Computed values

H2GaCl5 (space group P1) / PET-OMAD-S+D3(BJ) (machine-learned potential) / softest optical mode frequency at q = 0 (negative if unstable) 49.31 cm⁻¹
SrLaIr (space group Cmcm) / hybrid DFT (HSE06) (remark: without LO-TO splitting) / highest phonon wavenumber at q = 0 (without LO–TO splitting) 124 cm⁻¹
VPt (space group #11) / DFT (r2SCAN) / theoretical density 14.57 g/cm³ / average distance from each atom to its closest neighbor 2.664 angstrom / a-axis length 2.681 angstrom / unit-cell parameter b 4.377 angstrom / c lattice constant 4.778 angstrom / conventional unit cell angle β 90.00 deg
Cs2TiSe3 (space group Cmcm), -2% biaxial strain in the (010) plane / RS-DDH / theoretical band gap Eg 2.04 eV
GaAl3P3Sb (space group #38) / GFN1-xTB (tight binding) / V/N 22.5 Å³/atom
Sc4Nb4Sn3Ge (space group #107) / DFT (PBEsol) / mean density of states in a window of roughly ±0.4 eV centred on EF 0.794 states/eV per atom / highest Γ-point phonon frequency of the simulation cell 253.0 cm⁻¹
BaSrHf3O8 (space group #8) / DFT (PBEsol) (remark: doubtful) / direction-averaged hole mass mh (harmonic mean) 3.329 mₑ
ZnCd3At8 (space group P-3m1) / rVV10 / direction-averaged hole mass mh (harmonic mean) 0.741 mₑ / Voigt–Reuss–Hill shear modulus 7.61 GPa / Young's modulus (Voigt–Reuss–Hill average) 20.37 GPa / C11 40.13 GPa / C12 18.47 GPa / C13 12.39 GPa
HfPtGe2 (space group #129) / DFT (r2SCAN) / theoretical density 12.64 g/cm³ / average distance from each atom to its closest neighbor 2.702 angstrom / a-axis length 3.885 angstrom / c lattice constant 9.031 angstrom / average distance from the Pt site to its 4 nearest neighbors 2.623 angstrom
Ta3W4Nb (space group #25) / DFT (r2SCAN) / mean density of states in a window of roughly ±0.2 eV centred on EF 0.864 states/eV per atom
Pt4AlGa3Ge4 (space group #215) / PET-OMat-S (machine-learned potential) / V/N 18.2 Å³/atom
Cs2KRbPt2C4 (space group #8), -2% (010) biaxial strain / hybrid DFT (HSE06) / theoretical minimum direct band gap 1.714 eV / E_strained − E_unstrained 11.76 meV atom⁻¹ / average in-plane stress (tensile positive) -3.533 GPa
GaP / CAM-B3LYP / theoretical band gap Eg 5.02 eV; vs lab value: band gap = 2.26 eV (approximate)
LaTaO4 (space group #15) / hybrid DFT (HSE06) / average nearest-neighbor distance around La (CN = 8) 2.508 angstrom
tetragonal perovskite SrRuO3 (space group #140), +0.5% (110) biaxial strain / TASK / mean density of states in a window of roughly ±0.2 eV centred on EF 0.273 states/eV per atom / spin polarization around the Fermi energy -70.38 % / largest atomic spin magnetic moment 1.548 μB; vs lab value: SrRuO3 (Pnma): ordered moment = 1.4 μB (for Ru, at a low temperature, by neutron diffraction, on a powder)
Y3Au2Ga (space group #123) / MACE-MPA-0 (machine-learned potential) / E_f -0.78 eV atom⁻¹
6H-SiC (space group P63mc), -0.5% biaxial strain in the (10-10) plane / PBEsol+D3(BJ) / V/N 10.1 Å³/atom; vs lab value: unstrained SiC (6-layer polytype, P63mc): volume = 10.36 Å³/atom (diffraction)
Ag7TaO6 (space group #146) / MACE-MPA-0+D3(BJ) (machine-learned potential) / V/N 16.0 Å³/atom
RuNi2Ag (space group #166) / DFT (PBEsol) / E_f 0.22 eV atom⁻¹
HgCd6SeTe6 (space group #160) / PET-OMat-S+D3(BJ) (machine-learned potential) / bulk modulus K 39 GPa
Pb5S4Se (space group #160), same cell size and shape as Hg5S4Se / hybrid DFT (HSE06) / theoretical minimum direct band gap 0.779 eV
HfZrSi2As2 (space group P4mm) / optB88-vdW (remark: doubtful) / mean density of states in a window of roughly ±0.2 eV centred on EF 0.344 states/eV per atom
Mg2HgSeTe2 (space group #8) / DFT (PBEsol) / softest optical mode frequency at q = 0 (negative if unstable) 31.96 cm⁻¹
SnSi3 (space group #63), under biaxial strain of -2.25% in the (100) plane, other dimensions fixed / DFT (r2SCAN) (remark: doubtful) / E_strained − E_unstrained 12.95 meV atom⁻¹
In3Sn (space group #139) / DFT (r2SCAN) / ⟨vF⟩ 12.52 10⁵ m/s / directionally averaged bare plasma frequency 9.607 eV / ab-plane unscreened plasma frequency 9.313 eV / intraband plasma frequency ωp (E ∥ c) 10.17 eV / direction-averaged ρλ 7.902 10⁻¹⁶ Ω m² / ρ0λ within the basal plane 8.278 10⁻¹⁶ Ω m²
RbAgF2 (space group #166) / vdW-DF2 / C13 28.19 GPa / C33 77.41 GPa / C44 3.11 GPa / VRH Poisson's ratio 0.421 / aggregate compressional wave velocity VP 2.843 km s⁻¹ / vt (polycrystal) 1.048 km s⁻¹
Ba2CuAl2 (space group #166) / OFR2 / mean density of states in a window of roughly ±0.2 eV centred on EF 0.881 states/eV per atom
MgTl2SiTe4 (space group #121), under uniaxial strain of +3% in the [100] direction / hybrid DFT (HSE06) / V/N 32.8 Å³/atom
CsRbAl2S4 (space group C2), -2% uniaxial strain along [010] / DFT (r2SCAN) / a-axis length 7.543 angstrom / unit-cell parameter b 11.87 angstrom / c lattice constant 5.773 angstrom / theoretical density 2.792 g/cm³ / average distance from each atom to its closest neighbor 2.582 angstrom / shortest center-to-vertex distance in the Rb coordination polyhedron 3.570 angstrom
In3Ga3P5Bi (space group #8) / PET-OMAD-S+D3(BJ) (machine-learned potential) / bulk modulus K 67 GPa
LaFeGa5 (space group P4/mmm) / DFT (PBEsol) (remark: not the ground state; doubtful) / E_f -0.39 eV atom⁻¹
Hf3Rh6Zn2Ga (space group Immm) / DFT (r2SCAN) / mean density of states in a window of roughly ±0.4 eV centred on EF 0.438 states/eV per atom